Computed values

According to DFT-LDA, alpha-elemental boron (R-3m, No. 166) (biaxially strained by +2.4% in the (0001) plane) has an energy relative to the unstrained structure of 13.84 meV atom⁻¹ and an average in-plane stress (tensile positive) of 12.60 GPa.
At the GGA-PBEsol level, LaIrAl6 (P4/mmm, No. 123) shows a volume per atom of 19.1 Å³/atom.
At the HSE06+D3 level, Sc2CF2 (R-3m, No. 166) shows a volume per atom of 13.3 Å³/atom.
At the HISS level, NiFBr (P21/m) shows a magnetic moment of 0.67 μ_B/atom.
At the GGA-PBEsol level, Ga2AlAs3 (C222) shows an electron effective mass of 0.06 m_e.
According to r2SCAN-L, CaPtN (P4/mmm, No. 123) has a heat of formation of -0.82 eV atom⁻¹.
At the HSE level, Ca2Cu4Te3Se (Cm, No. 8) (at 6 GPa) shows a calculated lowest direct band-gap energy E_dir of 1.786 eV.
At the HSE level, TiV5 (P-3m1, No. 164) shows a volume per atom of 13.7 Å³/atom.
According to PBEsol+D3(BJ)-ATM, Cs4TeSe (P4/mmm) has a volume per atom of 48.9 Å³/atom.
According to HISS, PdMn7 (Fm-3m, No. 225) (remark: doubtful: the cells may be in different spin or electronic states, so their differences needn't come from the stated change) has a magnetic moment of 3.34 μ_B/atom.
At the HSE level, Y4Ga2Al (R-3m, No. 166) (remark: without LO-TO splitting) shows a highest-frequency Γ mode without LO–TO splitting of 232 cm-1.
At the DFT-LDA level, MgIrPtZn (F-43m, No. 216) shows a calculated bandgap energy of 0.00 eV.
According to r2SCAN+rVV10, AsNO (Cc) (on the lattice of PNO) has a calculated bandgap energy of 3.14 eV.
According to PET-OMat-S (machine-learned potential), Ga5PAs3Sb (R3m, No. 160) (+0.75% [11-20] uniaxial strain) (remark: without LO-TO splitting) has a highest-frequency Γ mode without LO–TO splitting of 336 cm-1.
At the PET-MAD-S 1.6 (machine-learned potential) level, Al5As4Sb (I-4, No. 82) (-0.8% [001] uniaxial strain) shows a mean κ_lat (T = 300 K) of 39.95 W/mK, a basal-plane (⊥ c) lattice thermal conductivity at T = 300 K of 40.67 W/mK, a c-axis component of the lattice thermal conductivity tensor at 300 K of 38.52 W/mK and a mean κ_lat of the monoisotopic crystal at T = 300 K of 40.43 W/mK.
According to PET-OMAD-S (machine-learned potential), MgTiGa2 (P4/mmm) has a volume per atom of 15.9 Å³/atom.
According to r2SCAN+D3(BJ), gamma-indium(II) selenide (at 2 GPa) has a relative change in volume ΔV/V_0 of -5.956 %.
At the HSE level, Pd2CuAl (Cmmm, No. 65) shows a calculated bandgap energy of 0.00 eV.
According to evGW0@r2SCAN, ScAs3Se6 (R3m, No. 160) has a calculated lowest direct band-gap energy E_dir of 1.080 eV.
At the PET-OMat-S (machine-learned potential) level, ScSbSe (I4/mmm, No. 139) shows a Hill shear modulus of 32.48 GPa, a VRH Young's modulus of 84.24 GPa, an elastic tensor component C11 of 122.4 GPa, an elastic tensor component C12 of 72.59 GPa, an elastic tensor component C13 of 25.17 GPa and an elastic tensor component C33 of 134.3 GPa.
At the PET-OMAD-S (machine-learned potential) level, Pb3Be2S5 (R-3m) shows a frequency of the lowest Γ-point optical mode (negative values denote imaginary frequencies) of -144.5 cm-1.
According to Hartree-Fock, MgHgZnSe3 (P3m1, No. 156) has a frequency of the lowest Γ-point optical mode (negative values denote imaginary frequencies) of 37.61 cm-1.
At the HISS level, Fe6BSiGe (P-6, No. 174) shows a magnetic moment of 1.68 μ_B/atom.
According to r²SCAN, SrPtBi2 (Cmmm, No. 65) has a mean density of states in a window of roughly ±0.2 eV centred on E_F of 0.179 states/eV per atom, a Hill shear modulus of 16.99 GPa, a VRH Young's modulus of 46.05 GPa, a Poisson's ratio from the Hill-averaged bulk and shear moduli of 0.355, a v_L (polycrystal) of 2.785 km s⁻¹ and a polycrystalline transverse sound velocity of 1.321 km s⁻¹.
At the r²SCAN level, Zn2AlIn3O8 (R-3m, No. 166) shows an electron effective mass of 0.25 m_e.
According to AM05, Cs2Rb2NaLi3S4 (Fmm2, No. 42) has a volume per atom of 26.1 Å³/atom.
At the r²SCAN level, Ga2AsSb (P3m1, No. 156) (uniaxially strained by +2.4% along [11-20], zero transverse strain) shows a frequency of the lowest Γ-point optical mode (negative values denote imaginary frequencies) of 40.61 cm-1.
At the HISS level, Cd3Al3Sb3S2O (Cm, No. 8) shows a calculated bandgap energy of 0.27 eV.
According to r²SCAN, lithium iodide (LiI) (P63/mmc, No. 194) has a volume per atom of 32.2 Å³/atom. When LiI (Fm-3m) is measured, the volume is 27.00 Å³/atom (diffraction).
According to HSE, Nb2GaC MAX phase (P63/mmc) (+0.75% biaxial strain in the (0001) plane) (remark: without LO-TO splitting) has a highest-frequency Γ mode without LO–TO splitting of 656 cm-1.
At the GGA-PBEsol level, Sc4HfTiCo6 (I4/mmm) shows a volume per atom of 14.4 Å³/atom.
According to GGA-PBEsol, TaTi2Mo9 (Immm) has a calculated bandgap energy of 0.00 eV.